Computed values

triclinic AlI6MgNa [P-1, #2] was studied in DFT-r2SCAN, where its formation energy equals -1.06 eV/atom.
Within DFT-HSE06, trigonal Cs7I3O6Te2 [P-3, #147] is found to have a calculated band gap of 4.91 eV.
trigonal C2CoLiO6 [P-31c, #163] was studied in DFT-r2SCAN, where its net magnetic moment equals 0.00 μB/atom.
Within r2SCAN+rVV10, beta-BaCu4S3 is found to have a density of 5.74 g/cm³, an energy above competing phases of 7 meV/atom and a cohesive energy of 4.30 eV/atom.
Within the Hubbard-I limit (on PBEsol, with multiplets scaled to measurement), DyLuS3 [R32] is found to have a f ion's valence in the Hubbard-I limit of 3 and an energy to bring an electron from the filled bands into the f shell, in the Hubbard-I limit of 3.7 eV.
Within DFT-r2SCAN, rhombohedral F3Na3O3W [R3, #146] is found to have a density of 4.51 g/cm³, an energy above competing phases of -23 meV/atom and a cohesive energy of 4.95 eV/atom.
tetragonal B4Ru2Tc2Th [P-4, #81] was studied in DFT-r2SCAN, where its volume equals 12.8 Å³/atom.
T′-La2O4Pd was studied in DFT-HSE06, where its volume equals 14.7 Å³/atom. When it is measured, the volume is 14.82 Å³/atom (diffraction).
Within DFT-r2SCAN, K2Hg3S4 [Ibam] is found to have a net magnetic moment of 0.00 μB/atom.
Within DFT-PBE, Dy3Au8In5 [Pm-3m] is found to have a bulk modulus of 80 GPa.
Within DFT-r2SCAN, GdCdAl3 [I4mm] is found to have a formation energy of -0.27 eV/atom.
Within DFT-PBE, TlBiS2 [R-3m] is found to have a volume of 27.9 Å³/atom. In the lab, it shows a volume of 26.59 Å³/atom (295 K, diffraction).
Within DFT-r2SCAN, orthorhombic B4UV [Pbam, #55] (NM calculation) is found to have a formation energy of -0.67 eV/atom.
hexagonal La2O2S [P-3m1] (no spin) was studied in DFT-r2SCAN, where its volume equals 19.9 Å³/atom. In the lab, La2O2S (P-3m1) shows a volume of 19.70 Å³/atom (diffraction).
CrB2 [P63/mmc] was studied in DFT-r2SCAN, where its bulk modulus equals 287 GPa. In experiments on CrB2 (P6/mmm), the bulk modulus is 228 GPa.
TiCoSn [F-43m] was studied in DFT-PBE, where its density equals 7.10 g/cm³, its energy above competing phases equals 67 meV/atom, its cohesive energy equals 4.81 eV/atom and its states at Fermi level equals 1.59 per eV per atom.
KAu3S2 [P-3m1] was studied in DD-r2SCANH with spin-orbit coupling, where its excess of the least direct gap over the band gap by DD-r2SCANH equals 0.47 eV.
tetragonal F8InPa [P-4, #81] was studied in r2SCAN+rVV10, where its volume equals 11.9 Å³/atom.
VSiN2 [R-3m] was studied in DFT-r2SCAN, where its net magnetic moment equals 0.00 μB/atom.
K2SbAs3Te2 [P1] was studied in r2SCAN+rVV10, where its formation energy equals -0.51 eV/atom.
Within DFT-r2SCAN, hexagonal Ga2Rh3Y [P6/mmm, #191] is found to have a formation energy of -0.83 eV/atom.
Within DFT-r2SCAN, monoclinic CrI3Tl [C2/c, #15] is found to have a net magnetic moment of 0.00 μB/atom.
Within r2SCAN+rVV10, hexagonal PbF2 (lead difluoride) [P-62m, #189] is found to have a density of 8.87 g/cm³, an energy above competing phases of 14 meV/atom and a cohesive energy of 4.17 eV/atom. As measured, PbF2 (phase not stated) has a density of 8.37 g/cm³ (given as specific gravity) and a cohesive energy of 244.2 kcal/mol, or 3.53 eV per atom (experimental atomization energy per formula unit).
Within r2SCAN+U, Sc2V7O10 [P1] is found to have a calculated least direct gap of 1.87 eV.
monoclinic Ac4BiBrO4 [C2/m, #12] was studied in r2SCANh, where its formation energy equals -3.15 eV/atom.
Within DFT-PBE, orthorhombic Ag2BaSe4Ti [I222, #23] is found to have a volume of 27.8 Å³/atom.
Within DFT-r2SCAN, hexagonal NiO2Pd [P6_3/mmc, #194] is found to have a volume of 10.7 Å³/atom.
Within DFT-r2SCAN, monoclinic AuCs2CuS2 [C2/m, #12] is found to have a formation energy of -0.89 eV/atom.
Ag2BaSiSe4 [I-42m] was studied in DFT-HSE06, where its calculated band gap equals 1.20 eV. Experimentally, it has a band gap of 1.83 eV (tetragonal).
monoclinic BaCaP2S6 [P2_1, #4] was studied in DFT-PBE, where its net magnetic moment equals 0.00 μB/atom.
triclinic Cs4CuO4 [P-1, #2] was studied in DFT-r2SCAN, where its volume equals 24.6 Å³/atom.
Within r2SCAN+rVV10, monoclinic BrCl2Sb [P2_1/m, #11] is found to have a density of 3.69 g/cm³, an energy above competing phases of 23 meV/atom and a cohesive energy of 2.66 eV/atom.